DFT results

HfZr2NiRh2Al3 (space group Amm2) was studied in r2SCAN, where its G equals 62.0 GPa, its Young's modulus (Y) equals 165 GPa, its negative ratio of transverse to axial strain equals 0.33, its density equals 7.86 g/cm3, its hydrostatic bulk modulus equals 159 GPa and its Ranganathan–Ostoja-Starzewski anisotropy index equals 1.4.
monoclinic Ca6RhCu2 (space group P21/c) was studied in r2SCAN, where its Ca 3d projected DOS at the Fermi level (states/eV per Ca atom) equals 0.43, its Rh 4d projected DOS at the Fermi level (states/eV per Rh atom) equals 0.12 and its Cu 3d projected DOS at the Fermi level (states/eV per Cu atom) equals 0.034.
Within r2SCAN, Fe2Ni (space group P-3m1) is found to have a D(EF) of 0.98 per eV per atom.
Within r²SCAN+rVV10, PtO2 (space group P63mc) is found to have a hydrostatic pressure coefficient of the energy gap of -28.0 meV/GPa, a calculated volume deformation potential of the band gap aV of 1.64 eV, a calculated dE_g^dir/d ln V of 0.33 eV and a hydrostatic bulk modulus of 58.4 GPa. When PtO2 (Pa-3) is measured, the bulk modulus is 314 GPa.
Within r2SCAN, CuAu6Sn (space group P4/mmm) is found to have a C11 of 143 GPa, a C12 of 125 GPa, a C13 of 126 GPa, a C33 of 131 GPa, a C44 of 7.8 GPa and a C66 of 7.2 GPa.
Mg2NiIr3Si4 (space group P-4m2) was studied in r2SCAN, where its Ni 3d orbital occupancy per atom equals 8.9, its mean energy of the filled nickel 3d states measured from the Fermi level equals -2.63 eV, its Ir 5d orbital occupancy per atom equals 8.3, its mean energy of the filled iridium 5d states measured from the Fermi level equals -3.99 eV, its Si 3p orbital occupancy per atom equals 3.0 and its mean energy of the filled silicon 3p states measured from the Fermi level equals -4.85 eV.
Within r2SCAN, tetragonal Ba2InO3F (space group P4/nmm) is found to have a G of 38.1 GPa, a Young's modulus (Y) of 100 GPa, a negative ratio of transverse to axial strain of 0.32, a density of 6.24 g/cm3, a hydrostatic bulk modulus of 90.2 GPa and a Ranganathan–Ostoja-Starzewski anisotropy index of 0.20.
Within r2SCAN, monoclinic Zr2Rh2Ga3 (space group C2/m) is found to have a C46 of -6.0 GPa.